LAK run on Ba3Tb2P4S16 [Pbcn] finished: cell parameter a = 19.469 Å, lattice constant b = 10.423 Å, lattice parameter c = 12.820 Å; vs expt.: a = 19.113, b = 10.261, c = 12.616 Å (293 K, diffraction, on the paper's own axes)
revPBE run on monazite-type SrSeO4 finished: cell parameter a = 7.047 Å, lattice constant b = 7.591 Å, lattice parameter c = 8.882 Å, crystallographic angle β = 126.20 degrees; vs expt.: b = 7.34 Å (single crystal, single-crystal X-ray diffraction, on the paper's own axes)
PBE run on Na2CdGe2S6 [Cc] finished: cell parameter a = 7.473 Å, lattice constant b = 12.821 Å, lattice parameter c = 11.798 Å, crystallographic angle β = 99.11 degrees
MS2 run on PtTe [R-3m] finished: cell parameter a = 3.956 Å, lattice parameter c = 19.865 Å; vs expt.: a = 3.963, c = 19.983 Å (ZrCl type, monoclinic structure described in idealised rhombohedral symmetry, hexagonal axes)
r2SCAN run on Ba3ThSe7 [Imm2] finished: cell parameter a = 5.856 Å, lattice constant b = 12.576 Å, lattice parameter c = 9.604 Å
r2SCAN run on 2H-SnS2 finished: cell parameter a = 3.673 Å, lattice parameter c = 6.275 Å; vs expt.: a = 3.64 Å (hP3)
PBE run on NaCrSi2O6 [C2/c] finished: cell parameter a = 9.717 Å, lattice constant b = 8.791 Å, lattice parameter c = 5.330 Å, crystallographic angle β = 107.72 degrees; vs expt.: a = 9.579, b = 8.722, c = 5.267 Å (single crystal, 297 K, single-crystal X-ray diffraction, on the paper's own axes)
rVV10 run on Tl2SeO4 [Pnma] finished: cell parameter a = 7.959 Å, lattice constant b = 6.076 Å, lattice parameter c = 10.945 Å; vs expt.: a = 7.927, b = 6.086, c = 10.934 Å (291 K, diffraction, on the paper's own axes)
vdW-DF2 run on beta-Bi2Mo2O9 finished: cell parameter a = 12.205 Å, lattice constant b = 11.139 Å, lattice parameter c = 17.330 Å, crystallographic angle β = 134.59 degrees
BLYP run on LaIr2 [Fd-3m] finished: cell parameter a = 7.884 Å; vs expt.: a = 7.688 Å (C15 Cu2Mg type)
optB86b-vdW run on rock-salt KBr finished: cell parameter a = 6.560 Å; vs expt.: a = 6.6 Å (NaCl type, 298 K)
r2SCANh run on W finished: cell parameter a = 3.165 Å; vs expt.: a = 3.16 Å (bcc, pyrolytic deposit)
HSEsol run on epsilon-TeI4 finished: cell parameter a = 17.109 Å, lattice parameter c = 11.712 Å; vs expt.: a = 16.12, c = 11.2 Å (tetragonal, X-ray diffraction)
PBEsol run on Tl4CdI6 [P4/mnc] finished: cell parameter a = 9.005 Å, lattice parameter c = 9.601 Å; vs expt.: a = 9.232, c = 9.601 Å (293 K, diffraction)
LDA run on orthorhombic KClO4 finished: cell parameter a = 8.503 Å, lattice constant b = 5.450 Å, lattice parameter c = 6.999 Å; vs expt.: a = 8.768, b = 5.624, c = 7.204 Å (120 K, diffraction, on the paper's own axes)
LAK run on Na2SrGeS4 [R3c] finished: cell parameter a = 23.706 Å, lattice parameter c = 6.983 Å; vs expt.: a = 23.543, c = 6.946 Å (296 K, diffraction)
r2SCAN run on NaInSe2 [R-3m] finished: cell parameter a = 3.992 Å, lattice parameter c = 20.864 Å; vs expt.: a = 3.972, c = 20.89 Å (CsCl2I type)
r2SCANh run on CaCu5-type LaNi5 [P6/mmm] finished: cell parameter a = 4.968 Å, lattice parameter c = 3.931 Å; vs expt.: a = 5.008, c = 3.983 Å (diffraction)
HSE06 run on alamosite (PbSiO3) finished: cell parameter a = 11.360 Å, lattice constant b = 7.112 Å, lattice parameter c = 13.124 Å, crystallographic angle β = 119.88 degrees; vs expt.: a = 11.195, b = 7.037 Å (single crystal, single-crystal X-ray diffraction, on the paper's own axes)
r2SCAN+D4 run on LiCuVO4 [Imma] finished: cell parameter a = 5.630 Å, lattice constant b = 5.728 Å, lattice parameter c = 8.695 Å; vs expt.: a = 5.645, b = 5.8, c = 8.747 Å (X-ray diffraction, on the paper's own axes)
PBEsol run on B2 YRh finished: cell parameter a = 3.383 Å; vs expt.: a = 3.41 Å (CsCl type, 298 K)
HSEsol run on CoSb3 [Im-3] finished: cell parameter a = 8.923 Å; vs expt.: a = 9.039 Å
r2SCAN-L run on MgCu2-type CaAl2 finished: cell parameter a = 7.924 Å; vs expt.: a = 8.04 Å (C15 (Cu2Mg type), diffraction)
revPBE run on rhombohedral BiI3 (remark: it relaxed far from the starting structure) finished: cell parameter a = 8.023 Å, lattice parameter c = 28.804 Å; vs expt.: a = 7.52, c = 20.7 Å
r2SCAN run on Tl4Nb2S11 [P-1] finished: cell parameter a = 7.956 Å, lattice constant b = 9.016 Å, lattice parameter c = 13.331 Å, lattice angle α = 72.24 degrees, crystallographic angle β = 89.03 degrees, unit-cell parameter γ = 85.35 degrees
HSEsol run on PdH [Fm-3m] finished: cell parameter a = 4.053 Å; vs expt.: a = 4.09 Å
r2SCAN+rVV10 run on NbS2Cl2 [C2/m] finished: cell parameter a = 6.258 Å, lattice constant b = 11.107 Å, lattice parameter c = 6.666 Å, crystallographic angle β = 110.84 degrees; vs expt.: a = 6.278, b = 11.091, c = 6.693 Å (crystal structure determination, on the paper's own axes)
revPBE+D3 run on AlB2-type MnB2 [P6/mmm] finished: cell parameter a = 2.974 Å, lattice parameter c = 2.889 Å; vs expt.: a = 3.009, c = 3.037 Å (hexagonal)
OFR2 run on Sr2Si5N8 [Pmn21] finished: cell parameter a = 5.712 Å, lattice constant b = 6.833 Å, lattice parameter c = 9.351 Å
PBE run on CaV2O6 [C2/m] (remark: it relaxed far from the starting structure) finished: cell parameter a = 10.854 Å, lattice parameter c = 7.238 Å, crystallographic angle β = 100.40 degrees; vs expt.: a = 10.049, b = 3.671, c = 7.033 Å (powder XRD, on the paper's own axes)
r2SCAN+D3 run on CaTiSiO5 [C2/c] finished: cell parameter a = 6.538 Å, lattice constant b = 8.678 Å, lattice parameter c = 7.006 Å, crystallographic angle β = 113.67 degrees
optB88-vdW run on Na2MnGe2Se6 [I4/mcm] finished: cell parameter a = 7.796 Å, lattice parameter c = 19.067 Å; vs expt.: a = 7.772, c = 19.077 Å (153 K, diffraction)